Computed values

Measurements on CdO (Fm-3m) find a density of 8.15 g/cm³ (293 K, crystalline). Calculations on wurtzite CdO in P6<sub>3</sub>mc with PBEsol yield a crystal density of 6.644 g/cm³, an average nearest-neighbor distance of 2.181 Å, an a-axis length of 3.621 Å, a unit-cell parameter c of 5.654 Å and a mean distance d<sub>avg</sub> of the 4 nearest atoms from the Cd site of 2.187 Å.
With MACE-MPA-0 (machine-learned potential), we obtain for tetragonal As<sub>2</sub>BaFe<sub>2</sub> (under biaxial strain of +2.4% in the (001) plane, other dimensions fixed) an energy relative to the unstrained structure of 13.41 meV per atom and an average in-plane stress (σ<sub>xx</sub> + σ<sub>yy</sub>)/2 (tensile > 0) of 4.217 GPa.
Measurements on unstrained LiAlO2 (P41212) find a volume of 10.52 Å³/atom (diffraction). With SevenNet-0 (machine-learned potential), we obtain for alpha-LiAlO2 in R-3m (+1% biaxial strain in the (0001) plane) a cell volume per atom of 8.5 Å^3/atom.
Calculations on CdZnIn4O8 in F-43m (+1.5% uniaxial strain along [001], other dimensions held) with r2SCAN yield an energy relative to the unstrained structure of 1.607 meV per atom and a uniaxial tensile stress (negative in compression) of 2.917 GPa.
With PBE, we obtain for the Ti-Ta-Ru-Cu compound TiTaRuCu in F-43m (at p = 2 GPa) (remark: without LO-TO splitting) a highest optical phonon frequency at Γ of 221 cm-1.
Calculations on CuO<sub>6</sub>SbSr<sub>2</sub> in Fm-3m (+2% [001] uniaxial strain, lateral dimensions fixed) with PBEsol yield a density of states N(E) averaged over approximately E<sub>F</sub> ± 0.2 eV of 0.348 states/eV per atom, a largest local spin magnetic moment μ<sub>spin</sub> of 0.000 Bohr magnetons, an energy relative to the unstrained structure of 2.110 meV per atom and a uniaxial tensile stress (negative in compression) of 2.910 GPa.
Calculations on EuCo<sub>2</sub>Si<sub>2</sub> (europium cobalt silicide) in I4/mmm (under biaxial strain of -3% in the (001) plane, other dimensions fixed) with LDA (VWN) yield a largest local spin magnetic moment μ<sub>spin</sub> of 6.507 Bohr magnetons.
Calculations on InLiO (indium lithium oxide) in C2/m with SevenNet-0 (machine-learned potential) (remark: without LO-TO splitting) yield a highest optical phonon frequency at Γ of 609 cm-1.
Calculations on H<sub>12</sub>N<sub>6</sub>NiO<sub>4</sub> in C2/m (+3.6% uniaxial deformation along [010]) with rev-vdW-DF2 (remark: doubtful) yield a hole effective mass (harmonic mean over directions) of 4.803 m_0.
Calculations on AsB<sub>4</sub>P<sub>2</sub>Sb in Pmm2 with MACE-MPA-0 (machine-learned potential) yield a G<sub>H</sub> of 66.12 GPa, a Hill Young's modulus E<sub>H</sub> of 174.0 GPa, a Voigt-Reuss-Hill Poisson ratio ν<sub>VRH</sub> of 0.316, a Vickers hardness predicted by an empirical model of 9.984 GPa, a speed of sound (longitudinal, polycrystalline) of 7.354 km s⁻¹ and an aggregate shear-wave velocity V<sub>S</sub> of 3.814 km s⁻¹.
With PBEsol, we obtain for ordered Ge<sub>0.75</sub>Si<sub>0.25</sub> in P-6m2 (+2% uniaxial deformation along [0001]) an average transverse strain of -0.283 %.
With LDA, we obtain for the Mn-Ni-Zn compound MnNiZn<sub>2</sub> in P4/mmm a density of states N(E) averaged over approximately E<sub>F</sub> ± 0.2 eV of 0.645 states/eV per atom, an average Fermi velocity of 3.885 10⁵ m/s, a spin polarisation in the vicinity of the Fermi level of -23.36 % and a largest local spin magnetic moment μ<sub>spin</sub> of 2.385 Bohr magnetons.
With r²SCAN0, we obtain for the Li-La-Bi compound Li<sub>3</sub>LaBi<sub>2</sub> in P-3m1 a calculated lowest direct bandgap of 1.866 eV.
With PBEsol, we obtain for orthorhombic PtSi in Pnma (at p = 12 GPa) a density of states N(E) averaged over approximately E<sub>F</sub> ± 0.2 eV of 0.221 states/eV per atom.
Experiment gives unstrained Na3Sb (α, P63/mmc) a band gap of 1.1 eV. With HSEsol, we obtain for Na3Sb in P63/mmc (on the lattice of Na3As) a calculated E<sub>gap</sub> of 1.51 eV.
With PBE, we obtain for Ca<sub>2</sub>CdGe (calcium cadmium germanide) in Fmmm (+1% uniaxial deformation along [001]) a density of states N(E) averaged over approximately E<sub>F</sub> ± 0.2 eV of 0.344 states/eV per atom, an energy relative to the unstrained structure of 0.331 meV per atom and a uniaxial tensile stress (negative in compression) of 0.563 GPa.